Computed values

In$_4$As$_2$NP in Cm, at a pressure of 0.5 GPa by GGA-PBEsol -> lowest zone-center optical phonon frequency (negative if imaginary) 30.35 cm⁻¹
Mg$_2$AuAs in Fm$\bar{3}$m by GGA-PBEsol (remark: without LO-TO splitting) -> maximum zone-center phonon frequency (no LO-TO splitting) 225 cm⁻¹
TiFeCoSi in I$\bar{4}$m2 by PET-OMat-S (machine-learned potential) -> V/N 11.7 Å³ per atom
Pt$_5$In in P$\bar{6}$2m, biaxially strained by +1.6% in the (0001) plane, cell otherwise fixed by mBEEF -> calculated electronic band gap 0.00 eV
K3La3S3Te2Se in Cm by GGA-PBEsol -> V/N 31.7 Å³ per atom
CuAlS$_2$ in P6$_3$/mmc, +1.2% uniaxial strain parallel to [11$\bar{2}$0] by GGA-PBEsol -> calculated minimum direct band gap 1.523 eV [observed: unstrained CuAlS2 (chalcopyrite, I-42d): band gap = 3.5 eV (298 K)]
In$_4$GaP$_3$Sb$_2$ in Imm2 by PET-OMat-S (machine-learned potential) -> incompressibility 49 GPa
Mg$_4$O$_3$S in I$\bar{4}$2m, at a pressure of 12 GPa by BEEF-vdW -> V/N 12.0 Å³ per atom
Ba$_2$ScO$_3$F in P4/nmm, -2.4% uniaxial strain parallel to [001] by GGA-PBEsol -> E$_{strain}$ 3.292 meV atom⁻¹, tension-positive uniaxial stress -2.769 GPa
4H-ZnS in P6$_3$mc, +1% uniaxial strain parallel to [0001] by vdW-DF -> V/N 21.2 Å³ per atom [observed: unstrained ZnS (4-layer polytype, P63mc): volume = 19.81 Å³/atom (diffraction)]
MgNiIn in I4mm by r2SCAN meta-GGA -> DOS near E$_F$ (about ±0.2 eV) 0.376 states/eV per atom, mean magnitude of the group velocity on the Fermi surface 6.521 10⁵ m/s, orientationally averaged unscreened plasma frequency 5.400 eV, ω$_p$ (basal plane) 5.895 eV, c-axis Drude plasma frequency 4.239 eV, direction-averaged ρλ 12.37 10⁻¹⁶ Ω m²
Cs$_3$KH$_4$O$_4$ in P1 by GGA-PBEsol -> calculated minimum direct band gap 3.756 eV
MgTa2O6 in P42/mnm, -0.8% uniaxial strain along [110] by GGA-PBEsol -> calculated electronic band gap 2.95 eV [observed: MgTa2O6 (P42/mnm): optical gap = 4.28 eV (at an unstated temperature, from the absorption edge in transmission, on a single crystal)]
WP2 in C2/m, +3% biaxial strain in the (100) plane by rMS-RPBEl -> V/N 15.2 Å³ per atom [observed: unstrained WP2 (C2/m): volume = 14.60 Å³/atom (diffraction)]
Pb$_2$Sn$_2$SSe$_3$ in Pmm2, +0.75% uniaxial strain parallel to [010] by r2SCAN meta-GGA -> unit-cell parameter a 4.250 Å, b-axis lattice constant 6.129 Å, c-axis lattice parameter 8.658 Å, D$_{calc}$ 6.780 g/cm³, average distance from each atom to its closest neighbor 2.905 Å, shortest bond length from Se to its first coordination sphere 2.914 Å
In$_2$Ag$_2$SnSb in P4mm by OFR2 -> enthalpy of formation 0.05 eV per atom
rutile MoO2 in P42/mnm by GGA-PBEsol -> lowest zone-center optical phonon frequency (negative if imaginary) 145.6 cm⁻¹
HgCu4 in I4/m, -2% uniaxial strain along [110] by r2SCAN meta-GGA -> V/N 13.3 Å³ per atom
Ca2Rh3Mg in R-3m by PET-OMat-S (machine-learned potential) -> incompressibility 88 GPa
Ba$_4$Li$_3$AgSb$_4$ in Imm2 by TASK -> calculated minimum direct band gap 1.641 eV
La4Pt4SbP3 in Imm2 by MACE-MPA-0 (machine-learned potential) -> V/N 22.4 Å³ per atom
Pb4Sb2O in I4/mmm by WC -> calculated electronic band gap 0.00 eV
ZnHg4Se2Te3 in I-4m2 by Stillinger-Weber (force field) -> lowest zone-center optical phonon frequency (negative if imaginary) 30.86 cm⁻¹
CaGe$_2$Si$_2$ in P6$_3$/mmc by PET-OMAD-S (machine-learned potential) -> incompressibility 62 GPa